## PdLa<sub>2</sub>Sb<sub>2</sub> (No. 186), neutral native palladium interstitial (Pd<sub>i</sub>), 40 atoms per supercell, pure elements as reference
PET-OMAD-S (machine-learned potential) results
energy of formation: -1.42 eV

## AuCa<sub>2</sub>Ge<sub>2</sub> (No. 12)
LDA results
DOS near E<sub>F</sub> (about ±0.4 eV): 0.311 states/eV per atom

## Sn<sub>2</sub>Au<sub>2</sub>SrBa (No. 44)
PBEsol results
remark: doubtful: the cell and its end members may not have kept one structure
E<sub>mix</sub> (ref. BaAuSn and SrAuSn, both P63/mmc): 15.77 meV atom⁻¹

## PtCa<sub>2</sub>Ge<sub>2</sub> (No. 12)
HSE06 results
DOS near E<sub>F</sub> (about ±0.4 eV): 0.320 states/eV per atom

## PdPS (Pbcn), sheet, 1 layer
HSE06+D3 results
calculated minimum direct band gap: 2.341 eV
lab value: bulk PdPS (Pbcn): band gap 1.45 eV

## KAsF<sub>6</sub>(010) surface (No. 12), t<sub>film</sub> = 15.4 Å
HSE06 results
γ<sub>surf</sub>: 0.06 J/m^2

## Cr<sub>4</sub>MnMgSe<sub>8</sub> (No. 119)
PBEsol+DMFT results
highest long-lived on-site d-electron moment in the paramagnetic (PM) phase: 4.749 μ_B
largest instantaneous d-electron local moment: 4.777 μ_B

## Pt<sub>3</sub>Hf<sub>2</sub>S<sub>7</sub>Se<sub>3</sub> (No. 8), sheet, thickness 1 layer
HSEsol+SOC results
ionization energy: 6.00 eV

## V<sub>2</sub>NiO<sub>6</sub> (No. 15)
HSE06 results
mean atomic volume: 13.2 Å3/atom
lab value: V2NiO6 (P-1): volume 10.88 Å³/atom (diffraction)

## AlAuS<sub>2</sub>(010) surface (No. 13), t<sub>film</sub> = 10.6 Å
mTASK results
E<sub>vac</sub> − E<sub>CBM</sub>: 2.95 eV

## GaInCo<sub>6</sub>Sc<sub>4</sub> (No. 164)
PBEsol results
ΔE<sub>f</sub>: -0.37 eV/atom

## Ag<sub>2</sub>SiTe<sub>3</sub>(010) surface (No. 44), t<sub>film</sub> = 6.5 Å
HSEsol+SOC results
ionization energy: 4.96 eV

## MgCdZn2S4 (I-42m), Cl substituting for S, 1 in 20
r2SCAN results
ΔE<sub>sub</sub>: 1.45 eV

## Sr4Zn (I4/m), (001) surface, 8.0 Å film
vdW-DF3-opt1 results
DOS near E<sub>F</sub> (about ±0.2 eV): 1.385 states/eV per atom

## CoNi2InSb (P-6m2), Sn substituting for In, 1 in 6
MACE-MPA-0 (machine-learned potential) results
ΔE<sub>sub</sub>: -0.46 eV

## MgCs<sub>2</sub>Br<sub>4</sub>(100) surface (No. 139), t<sub>film</sub> = 8.0 Å
LDA results
E<sub>vac</sub> − E<sub>CBM</sub>: 2.30 eV

## AuAgCs<sub>2</sub>Te<sub>2</sub> (No. 187), cesium-site barium (Ba<sub>Cs</sub>), 1 of 8 replaced
r2SCAN results
calculated occupied-unoccupied gap: 0.000 eV

## MgCdCuZn3O6 (P3)
AM05 results
remark: doubtful: it includes the strain energy of another functional's geometry
E<sub>mix</sub> (ref. MgCd<sub>2</sub>Zn<sub>3</sub>O<sub>6</sub> and MgCu<sub>2</sub>Zn<sub>3</sub>O<sub>6</sub>, both P31m): 16.89 meV atom⁻¹

## TlCaI<sub>3</sub>, thallium-site cadmium (Cd<sub>Tl</sub>) in a sheet, 1 of 6 replaced
LDA results
cell spin magnetic moment: 1 μ_B
highest spin magnetic moment among all atomic sites: 0.574 μ_B

## Sn2PtS2Se4 (Cm)
r2SCAN+D3(BJ) results
mean Sn–neighbor distance (6 nearest neighbors): 2.653 Å

## Cu<sub>8</sub>Pt<sub>3</sub> (No. 12), platinum-site iron (Fe<sub>Pt</sub>) (next to 11 Cu and 1 Pt), 1 of 9 replaced
r2SCAN+rVV10 results
remark: doubtful: it includes the strain energy of another functional's geometry
ΔE<sub>sub</sub>: 0.96 eV

## Au<sub>4</sub>Cd<sub>2</sub>Mg<sub>2</sub>Ba<sub>3</sub> (No. 44)
SevenNet-0 (machine-learned potential) results
mean atomic volume: 28.2 Å3/atom

## PtCoCa<sub>2</sub>N (No. 123), neutral vacant nitrogen site (Va<sub>N</sub>), 30 atoms per supercell, pure elements as reference
MACE-MPA-0 (machine-learned potential) results
energy of formation: 3.00 eV

## Nb<sub>3</sub>Ag<sub>2</sub>Se<sub>6</sub>Te (No. 38)
r2SCAN results
mean atomic volume: 22.4 Å3/atom

## ZnFr<sub>2</sub>F<sub>4</sub> (No. 139), fluorine-site sulfur (S<sub>F</sub>) (next to 1 Zn), 1 of 20 replaced
r2SCAN results
cell spin magnetic moment: 1 μ_B
highest spin magnetic moment among all atomic sites: 0.579 μ_B

## Mo<sub>4</sub>Ta<sub>2</sub>BC<sub>3</sub> (No. 38)
PET-MAD-S 1.6 (machine-learned potential) results
remark: doubtful: the cell and its end members may not have kept one structure
E<sub>mix</sub> (ref. TaMo<sub>2</sub>B<sub>2</sub> and TaMo<sub>2</sub>C<sub>2</sub>, both P4/mbm): 30.75 meV atom⁻¹

## Ag<sub>5</sub>La<sub>4</sub>Sr, (110) film, roughly 8 Å in thickness, outermost Ag sites occupied by Au
r2SCAN results
work function Φ: 2.83 eV

## ScY<sub>2</sub>N<sub>3</sub> (No. 71), nitrogen-site selenium (Se<sub>N</sub>) (site 2 of 2), dopant: Se, 3.7%
HSE06 results
calculated largest gap near E<sub>F</sub>: 1.022 eV
calculated occupied-unoccupied gap: 0.000 eV

## Fe2CoPd3 (P4/mmm), (110) surface, 3.7 Å film
HSE12s results
work function Φ: 4.59 eV

## TaSi<sub>2</sub> (No. 151), silicon-site beryllium (Be<sub>Si</sub>), 1 of 18 replaced
r2SCAN+SOC results
DOS near E<sub>F</sub> (about ±0.4 eV): 0.259 states/eV per atom

## CoMn<sub>3</sub>V<sub>2</sub>Si<sub>2</sub> (No. 160), cobalt-site platinum (Pt<sub>Co</sub>), 1 of 4 replaced
LDA results
DOS near E<sub>F</sub> (about ±0.4 eV): 0.591 states/eV per atom

## NbWMo2C2 (P21), neutral H interstitial, 24-atom cell, from the pure elements
r2SCAN+rVV10 results
energy of formation: 0.10 eV